compound & symmetry & case & observed & functional & result \\
\hline
Li₄Hg₃Pb & P4/mmm, no. 123 & - & - & r²SCAN+rVV10 & volumetric mass density 9.36 g/cc; energy relative to competing phases 5 meV atom⁻¹; E_coh per atom 1.83 eV/atom; density of states at the Fermi level 0.31 per eV per atom \\
Mg3SeS2 & P-3m1 & - & - & r²SCAN+rVV10 & volume per atom 18 Å3/atom \\
In2TeSe4 & I4/m & - & - & HSE & calculated Eg^dir 2.20 eV; calculated band gap including spin-orbit coupling 2.04 eV \\
delafossite CuGaO₂ & - & - & - & Meep, on r²SCAN+U with the gap of HSE06 & wire grid polarizer contrast ratio at 193 nm 24.7 dB; wire-grid transmission for the passed polarisation at 193 nm 28 % \\
GeSe₂ & R3̄m, no. 166 & - & GeSe2 (amorphous): optical gap = 2.2 eV (optical absorption) & HSE & calculated Eg 0.3 eV \\
orthorhombic GeSe & - & - & - & r²SCAN & ion-clamped dielectric constant (r²SCAN) 12.68 \\
LaAgSe₂ & P2₁/c, no. 14 & - & - & r²SCAN & magnetic moment 0.0 μ_B/atom \\
As₈Se₃ & R3̄m, no. 166 & gap: HSE06 & - & Meep, on r²SCAN+D4 & reticle-induced offset in best focus between two pitches 15.6 nm; image contrast of the mask's dense lines 92.3 % \\
ZnSe₂ & P4̄2₁m, no. 113 & - & - & r²SCAN & modulus of rigidity (G) 15 GPa; Young's modulus 35 GPa \\
TlIn2GaTe4 & I222 & - & - & r²SCAN+rVV10 & volume per atom 31 Å3/atom \\
PbBiO₂Br & I4mm, no. 107 & - & - & AMSET (on r²SCAN's bands) & electron mobility in the photodiode 6.8 cm2/V·s; hole mobility in the photodiode 3.4 cm2/V·s \\
SrCaSi & Pnma, no. 62 & - & volume = 30.63 Å³/atom (diffraction) & vdW-DF-cx & volume per atom 29 Å3/atom \\
CdAl₄As₄S & R3m, no. 160 & - & - & r²SCAN & volume per atom 23 Å3/atom \\
Fe₃Sn & P6₃/mmc, no. 194 & - & ordered moment = 2.27 μB (single crystal, for Fe, 2 K, SQUID saturation magnetisation per Fe), saturation magnetisation = 1.48 T (300 K) & OFR2 & largest site-resolved magnetic moment 2.41 μB; volume magnetization μ0M 1.51 T; abs((N_↑ − N_↓)/(N_↑ + N_↓)) at EF 7 %; energetic preference for ferromagnetism over the lowest-lying alternative ordering 54 meV per magnetic atom \\
beta-Li3PO4 & Pmn21 & - & - & r²SCAN & modulus of rigidity (G) 46 GPa; Young's modulus 115 GPa \\
KTaB2O6 & Pmn21 & - & - & r²SCAN & volume per atom 13 Å3/atom \\